Simulation summary

| crystal | space group | observed | method | resistivity ρ at 300 K [uOhm cm] |
|---|---|---|---|---|
| CuPSiZr | P4/nmm | - | GGA-PBEsol | 15.9 |
| NaCa2N | P63/mmc | - | GGA-PBEsol | 8.9 |
| CRh3Y | Pm-3m | - | r²SCAN | 25.0 |
| LiPt | P-6m2 | - | r²SCAN | 4.3 |
| AuIn2 | Fm-3m | resistivity 8 μΩ cm (295 K, quoted from Jan et al.) | GGA-PBEsol | 7.7 |
| CaRu2P2 | I4/mmm | - | GGA-PBEsol | 15.6 |
| LuCoIn5 | P4/mmm | - | GGA-PBEsol | 13.6 |
| AlAuC2V4 | P-6m2 | - | GGA-PBEsol | 19.8 |
| LiPdSb | Cmcm | - | GGA-PBEsol | 46.3 |
| TcRh5 | P4/mmm | - | GGA-PBEsol | 9.7 |
| L12 MgPt3 | - | - | r²SCAN | 13.0 |
| Ti3InB | Pm-3m | - | GGA-PBEsol | 51.5 |
| MoNTa | P4/nmm | - | GGA-PBEsol | 11.2 |
| Be5Zr | P6/mmm | - | r²SCAN | 31.2 |
| Cu2Si2Y | I4/mmm | - | GGA-PBEsol | 9.2 |
| NaSn | P4/mmm | - | r²SCAN | 18.9 |
| LiPPd5 | P4/mmm | - | GGA-PBEsol | 15.0 |
| BaPtSb | P63/mmc | - | r²SCAN | 63.7 |
| CaPd5 | P6/mmm | - | r²SCAN | 20.4 |
| CdPdZr4 | P4/mmm | - | r²SCAN | 63.2 |
| MgRh2Sc | Fm-3m | - | GGA-PBEsol | 5.1 |
| HSTh | P4/nmm | - | GGA-PBEsol | 28.3 |
| CaCo2Si2 | I4/mmm | - | r²SCAN | 11.6 |
| ordered LiIn0.5Ga0.5 | F-43m | - | GGA-PBEsol | 41.5 |
| AsHf | Fm-3m | - | r²SCAN | 44.0 |